CuGa (C2/m, no. 12) by r2SCAN -> distance between the nearest copper and gallium atoms 2.40 Å
Ni₃TeO₆ (R3̄, no. 148) by HSE06 -> theoretical bandgap 3.8 eV [expt.: Ni3TeO6 (R3): band gap = 2.6 eV (single crystal, optical transmittance)]
BaLaAs₂Se₆ (P2₁/c, no. 14) by HSE06 -> theoretical lowest direct bandgap 2.07 eV, theoretical band gap in the presence of spin-orbit coupling 1.73 eV
Mg3InBi (Cmcm) by r2SCAN+rVV10 -> unscreened plasma frequency 4.75 eV, rms Fermi velocity ⟨v_F²⟩^(1/2) 8.11 ×10⁵ m/s, ρ0 × λ 18.8 ×10⁻¹⁶ Ω m², lowest free-carrier plasma energy 4.12 eV, highest plasma frequency ωp in any direction 5.69 eV, product of resistivity and electron mean free path along the most favourable axis 14.0 ×10⁻¹⁶ Ω m²
CH7F5N6O2S (P-1) by r2SCAN+rVV10 -> ∂Eg/∂p -168 meV/GPa, theoretical band gap volume deformation potential 2.82 eV, theoretical hydrostatic deformation potential of the lowest direct gap (dE/d ln V) 2.70 eV, K 16.7 GPa
KCuUS4 (P-1) by r2SCAN -> cell volume per atom 23 Å³/atom
Pd₂CuAu (P4/mmm, no. 123) by r2SCAN -> colour parameter L* 82, redness (a*) 1, color parameter b* 5, C* 5
LiSc(IO3)4 (P-1) by r2SCAN+rVV10 -> ⟨q_Bader⟩(Li) 0.92 e, ⟨q_Bader⟩(Sc) 2.17 e, ⟨q_Bader⟩(I) 2.74 e, ⟨q_Bader⟩(O) -1.17 e